When Rb2AuH5 (space group I4mm, No. 107) is calculated with QSGW, the calculated minimum direct energy gap is 4.375 eV.

When rutile GeO2 (space group P42/mnm) (-2.25% biaxial strain in the (110) plane) is calculated with TPSSh, the calculated minimum direct energy gap is 3.631 eV. Experiment gives unstrained GeO2 (rutile, P42/mnm) a band gap of 4.68 eV.

When K2CdZrO4 (space group I-4, No. 82) (with the lattice vectors of K2CdTiO4) is calculated with HSE, the calculated minimum direct energy gap is 4.888 eV.

We ran r²SCAN on stannite-type Cu2CdSnTe4 and found that its calculated minimum direct energy gap is 0.162 eV.

We ran DSH on CaYLiS3 (space group C2/m) and found that its calculated minimum direct energy gap is 3.322 eV.

When CaMg2H6 (space group P4/mmm, No. 123) (biaxial ε∥ = +1.6%, (110) plane) is calculated with HSE, the calculated minimum direct energy gap is 3.467 eV.

We ran optB88-vdW on cubic MgO2 (biaxial ε∥ = -1.5%, (001) plane) and found that its calculated minimum direct energy gap is 3.891 eV. Measurements on MgO2 (Pa-3) find an optical gap of 4.41 eV (nanostructure, UV-Vis absorption).

When Pb2Zn2S3Te (space group R3m, No. 160) (with the lattice vectors of Cd2Zn2S3Te) is calculated with SCAN0, the calculated minimum direct energy gap is 1.927 eV.